Computed values

We ran r2SCAN meta-GGA on MgLa₂SiO₆ (I4/m) and found that its a-axis length is 5.375 angstrom, its c is 7.649 angstrom, its density ρ is 6.406 g/cc and its mean NN distance is 1.967 angstrom. In experiments on unstrained GaS (P63/mmc), the smallest direct gap is 2.79 eV (powder, diffuse reflectance). When β-gallium monosulfide (P6₃/mmc) (uniaxial strain ε = -1.5% along [0001]) is calculated with DFT-LDA, the theoretical direct gap Eg,dir is 1.344 eV. When LaNiO₂ (P4/mmm) ((100) biaxial strain, ε = -2%) is calculated with MN15-L, the net spin moment is 0.2 μB per atom. When YLaAl4 (F-43m) is calculated with HSE06 hybrid DFT, the mean atomic volume is 21 Å3/atom. When Cs₂CdHgSb₂ (P6̄m2) is calculated with PET-MAD-S 1.6 (machine-learned potential), the formation enthalpy is -0.5 eV/atom. We ran HSE06 hybrid DFT on TaNiGe (P6̄m2) and found that its theoretical band-gap energy is 0.0 eV. We ran PBEsol on HSE06 bands + spin-orbit coupling on ZnAl2Se4 (P-42m) and found that its one-third of the trace of the electron mobility tensor at 300 K is 399.5 cm² V⁻¹ s⁻¹, its μe in the basal plane at 300 K is 403.6 cm² V⁻¹ s⁻¹, its electron mobility (∥ c, 300 K) is 391.2 cm² V⁻¹ s⁻¹, its hole mobility at 300 K averaged over x, y and z is 20.97 cm² V⁻¹ s⁻¹, its hole mobility perpendicular to the c axis at 300 K is 23.85 cm² V⁻¹ s⁻¹ and its μh (∥ c, 300 K) is 15.21 cm² V⁻¹ s⁻¹. We ran HSE06 hybrid DFT on Ni2CuAl (Pmmm) (remark: doubtful: it includes the strain energy of another functional's geometry) and found that its total energy with respect to the P4/mmm structure is 28.81 meV atom⁻¹. When CaAl₂S₄ (calcium thioaluminate) (I422) is calculated with r2SCAN meta-GGA, the minimum optical phonon frequency ω_min at the Γ point (imaginary modes negative) is 74.52 1/cm, the average lattice thermal conductivity at 300 K is 3.019 W/(m K), the 300 K lattice thermal conductivity (LTC) transverse to the c axis is 1.380 W/(m K), the c-axis κ_lat at 300 K is 6.296 W/(m K) and the average κL at 300 K (isotopically pure) is 3.039 W/(m K). When Ni₂B (dinickel boride) (I4/mcm) is calculated with PBEsol+DMFT, the long-time d-shell moment in the paramagnet (maximum over sites) is 0.075 μ_B, the largest instantaneous d-shell magnetic moment is 1.040 μ_B and the effective mass enhancement is 1.371. We ran r2SCAN meta-GGA on Ta₅V (P4/mmm) (uniaxial strain ε = -3% along [110]) and found that its a-axis length is 3.224 angstrom, its c is 9.926 angstrom, its density ρ is 15.40 g/cc, its mean NN distance is 2.756 angstrom, its minimum distance from Ta to its nearest neighbors is 2.706 angstrom and its first-shell Ta bond distance (max.) is 3.433 angstrom. As measured, Cs2AgBiBr6 (Fm-3m) has a smallest direct gap of 2.5 eV (film, optical absorption). We ran HSE06@PBE on Cs2AgBiBr6 (Fm-3m) (at 2 GPa) and found that its theoretical direct gap Eg,dir is 3.229 eV. We ran DFT (PBEsol) on ordered Ba₀.₂₅Ca₀.₇₅Te (P4/mmm) and found that its static εr is 15. When TaMoInC (P6̄m2) is calculated with DFT (PBEsol), the mean density of states in a window of roughly ±0.2 eV centred on EF is 0.501 states/eV per atom, the Voigt–Reuss–Hill shear modulus is 98.73 GPa, the Young's modulus (Voigt–Reuss–Hill average) is 251.5 GPa, the elastic stiffness c11 is 306.0 GPa, the elastic stiffness c12 is 92.12 GPa and the elastic stiffness c13 is 143.2 GPa. We ran DFT (PBEsol) on Ag2Pd2SnSb (P4mm) and found that its mean density of states in a window of roughly ±0.2 eV centred on EF is 0.354 states/eV per atom. We ran AK13 on Ca₄PbTe₅ (I4/mmm) (at a pressure of 1 GPa) and found that its theoretical band-gap energy is 1.9 eV. When TiIrBi (F4̄3m) (at a pressure of 2 GPa) is calculated with HSE06 hybrid DFT, the mean atomic volume is 20 Å3/atom. When HfZr2NbN4 (Pmmm) is calculated with DFT (PBEsol), the formation enthalpy is -1.7 eV/atom. When Lu₂PdAl₆ (P3̄m1) is calculated with PET-MAD-S 1.6 (machine-learned potential), the minimum optical phonon frequency ω_min at the Γ point (imaginary modes negative) is 83.24 1/cm. We ran PET-MAD-S 1.6 (machine-learned potential) on ZrGa₂In (P4/mmm) and found that its Voigt–Reuss–Hill shear modulus is 30.28 GPa, its Young's modulus (Voigt–Reuss–Hill average) is 80.84 GPa, its elastic stiffness c11 is 114.1 GPa, its elastic stiffness c12 is 85.41 GPa, its elastic stiffness c13 is 58.70 GPa and its elastic stiffness c33 is 107.5 GPa. We ran N12 on SrCa₃Ag₆Ga₂ (R3m) and found that its mean density of states in a window of roughly ±0.4 eV centred on EF is 0.498 states/eV per atom. When HfRu₂TiO₈ (Cmm2) is calculated with PET-OMAD-S (machine-learned potential), the mean atomic volume is 11 Å3/atom. When ZrNiP (P6̄m2) is calculated with DFT-LDA, the formation enthalpy is -1.3 eV/atom. When Ta₃Cr (P4/mmm) ((100) biaxial strain, ε = -1%) is calculated with DFT (PBEsol) (remark: without LO-TO splitting), the highest optical phonon frequency at Γ is 262 1/cm. We ran TASK on RbYSnBr₆ (P312) (with the lattice vectors of RbScSnBr₆) and found that its theoretical band-gap energy is 4.7 eV. When Be₃MgS₂Se₂ (R3m) is calculated with SevenNet-l3i5 (machine-learned potential), the Voigt–Reuss–Hill shear modulus is 28.27 GPa, the Young's modulus (Voigt–Reuss–Hill average) is 75.49 GPa, the elastic stiffness c11 is 119.8 GPa, the elastic stiffness c12 is 51.07 GPa, the elastic stiffness c13 is 46.25 GPa and the elastic stiffness c33 is 165.8 GPa. When Ga₂Al₂BP₅ (R3m) is calculated with HSE06 hybrid DFT, the theoretical band-gap energy is 1.6 eV. When Cd2Hg2Se3Te (R3m) is calculated with DFT (PBEsol), the mean atomic volume is 30 Å3/atom. We ran PET-MAD-S 1.6 (machine-learned potential) on V2AlC MAX phase (P63/mmc) (-3% uniaxial strain along [11-20], other dimensions held) (remark: without LO-TO splitting) and found that its highest optical phonon frequency at Γ is 731 1/cm. We ran r2SCAN+D3(BJ) on In3GaSe4 (R3m) and found that its theoretical direct gap Eg,dir is 0.792 eV. When Sn₂TiS₃Se₃ (R3) is calculated with PBEsol+DMFT, the long-time d-shell moment in the paramagnet (maximum over sites) is 0.001 μ_B and the largest instantaneous d-shell magnetic moment is 1.426 μ_B. We ran DFT (PBEsol) on ScAsO₄ (scandium orthoarsenate) (P2/c) and found that its conduction-band effective mass is 0.85 m0.